Calculated properties

TiNi3Si2 (C2/m) (on the lattice of ZrNi3Si2) was studied in HISS, where its density of states within about 0.4 eV of the Fermi energy equals 0.396 states/eV per atom. Within DFT-r2SCAN, trigonal Ca2 S3 Y1 (P$\bar{3}$m1, No. 164) is found to have a unit-cell parameter a of 3.961 Å, a cell parameter along the c axis of 9.812 Å, a density of 3.303 g cm⁻³ and an average distance from each atom to its closest neighbor of 2.801 Å. Within SevenNet-l3i5 (machine-learned potential), rhombohedral C4 Si1 Ta2 Ti1 (R3m, No. 160) is found to have an elastic constant C$_{44}$ of 108.3 GPa, a Poisson's ratio from the Hill-averaged bulk and shear moduli of 0.308, a longitudinal wave speed c$_L$ in a polycrystal of 6.462 km/s, a transverse sound velocity v$_t$ of the polycrystalline aggregate of 3.406 km/s and a Θ$_D$ (elastic) of 520.3 K. Within DFT-r2SCAN, hexagonal Al3 Ni2 Y3 Zn1 (P$\bar{6}$2m, No. 189) is found to have a density of 5.238 g cm⁻³, an average distance from each atom to its closest neighbor of 2.724 Å, a unit-cell parameter a of 7.009 Å, a cell parameter along the c axis of 3.952 Å and a mean distance d$_{avg}$ of the 6 nearest atoms from the Zn site of 2.617 Å. cubic Ag1 Cl6 Cs2 Rh1 (Fm$\bar{3}$m, No. 225) was studied in SCAN (remark: doubtful: it includes the strain energy of another functional's geometry), where its formation energy per atom equals -1.44 eV/atom. BaMnCO3F2 (P63/m) (spins alternating (0001) planes) was studied in LDA+U, where its total magnetic moment per atom equals 0.00 μB/atom. hexagonal Cr1 Sb2 Zr6 (P$\bar{6}$2m, No. 189) was studied in DFT-r2SCAN, where its formation energy per atom equals -0.46 eV/atom. Within rVV10, triclinic S3 V1 (P$\bar{1}$, No. 2) is found to have an average volume per atom of 18.3 Å^3/atom. trigonal F6 Ga1 In1 Pb1 (P312, No. 149) was studied in DFT-PBEsol, where its average electron effective mass equals 0.57 m_0. Within PET-MAD-S 1.6+D3(BJ) (machine-learned potential), hexagonal Xe (xenon) (P6$_3$/mmc, No. 194) (at 4 GPa) is found to have an average volume per atom of 42.2 Å^3/atom. Within rev-vdW-DF2, AlBiSe (P21/m) is found to have a calculated direct band gap of 0.620 eV. Within SOGGA, cubic Al4 Cd1 In3 Ir4 Rh4 (P$\bar{4}$3m, No. 215) is found to have a density of states within about 0.4 eV of the Fermi energy of 0.341 states/eV per atom. Within AM05, La6C2SnSb (Fm-3m) is found to have a density of states within about 0.2 eV of the Fermi energy of 0.638 states/eV per atom. Within AM05, tetragonal Ag1 F1 La1 Sb1 (P4/nmm, No. 129) (-2% [001] uniaxial strain) is found to have a calculated electronic band gap of 0.00 eV. Within DFT-HSE06, tetragonal Au2 Cs3 I1 (P4/mmm, No. 123) is found to have an average volume per atom of 45.0 Å^3/atom. Within HISS, triclinic C$_5$H$_5$NSe$_3$ (P$\bar{1}$, No. 2) is found to have a calculated direct band gap of 2.053 eV. Within LDA (VWN), tetragonal ordered Hf$_{0.2}$Zr$_{0.8}$N (I4/mmm, No. 139) ((110) plane strained biaxially by +0.75%) is found to have a density of states within about 0.2 eV of the Fermi energy of 0.332 states/eV per atom. Within GFN1-xTB (tight binding), InBi4Se7 (P-3m1) (+1% biaxial strain in the (0001) plane) is found to have an average volume per atom of 25.5 Å^3/atom. When Cr2TeO6 (P42/mnm) is measured, the ordered moment is 2.45 μB (for Cr, at 4.2 K, by neutron diffraction). Within PBEsol+U, Cr2TeO6 (P42/mnm) (spins ferromagnetic) is found to have a maximum atom-resolved spin moment of 2.603 μB. Within DFT-HSE06, rhombohedral Hf3 O8 Sc5 (R$\bar{3}$m, No. 166) is found to have an average volume per atom of 11.4 Å^3/atom. Within DFT-HSE06, rhombohedral S2 Sc1 Tl1 (R$\bar{3}$m, No. 166) (remark: without LO-TO splitting) is found to have a highest optical phonon frequency at Γ of 316 1/cm. monoclinic Ag2 Li7 Mg5 Ni4 (Cm, No. 8) was studied in DFT-r2SCAN, where its average volume per atom equals 15.0 Å^3/atom. monoclinic Co3 Fe1 Si2 (C2/m, No. 12) was studied in DFT (LDA), where its calculated electronic band gap equals 0.00 eV. triclinic Cu13 Pd2 (P$\bar{1}$, No. 2) was studied in DFT-HSE06 (remark: doubtful: it includes the strain energy of another functional's geometry), where its formation energy per atom equals -0.06 eV/atom. InAlSe3 (Cmc21) (+3% biaxial strain in the (010) plane, other dimensions held) was studied in DD-RSH-CAM, where its calculated electronic band gap equals 2.13 eV. rhombohedral NbS$_2$ (niobium(IV) sulfide) (R$\bar{3}$m, No. 166) (-3% [11$\bar{2}$0] uniaxial strain) was studied in rVV10, where its average volume per atom equals 20.1 Å^3/atom. triclinic C$_3$H$_7$NO$_2$ (P$\bar{1}$, No. 2) (at 1 GPa) was studied in HSE06+D3, where its unit-cell parameter a equals 4.795 Å, its unit-cell parameter b equals 7.056 Å, its density equals 1.377 g cm⁻³, its average distance from each atom to its closest neighbor equals 1.113 Å, its min. H–1NN distance equals 1.013 Å and its maximum first-shell H–neighbour separation r$_{max}$ equals 1.091 Å. rhombohedral Ag3 Mn1 Sc3 Se8 (R$\bar{3}$m, No. 166) was studied in DFT-r2SCAN, where its average volume per atom equals 22.9 Å^3/atom. Within DFT-HSE06, monoclinic AlNbO4 (C2/m) is found to have a calculated electronic band gap of 5.22 eV. Mg4SnSe5 (R-3m) was studied in DFT-r2SCAN, where its hole effective mass (harmonic mean over directions) equals 0.678 m_0. In experiments on Co1 Fe1 Si1 (Pnma), a = 4.942, b = 3.776, c = 7.172 Å (powder, Guinier X-ray diffraction, on the paper's own axes). orthorhombic Co1 Fe1 Si1 (Pnma, No. 62) ((010) plane strained biaxially by -1.2%) was studied in DFT-PBEsol (remark: doubtful: the cells may be in different spin or electronic states, so their differences needn't come from the stated change), where its unit-cell parameter b equals 3.705 Å and its perpendicular strain ε$_⊥$ along the (010) normal equals -0.343 %. Within DFT-PBEsol, orthorhombic Ir1 Ti4 Zn3 (Pmmm, No. 47) is found to have a density of 8.177 g cm⁻³, an average distance from each atom to its closest neighbor of 2.686 Å, a unit-cell parameter a of 3.546 Å, a unit-cell parameter b of 4.080 Å, a cell parameter along the c axis of 8.138 Å and an average first-shell bond length around the Ti site of 2.843 Å.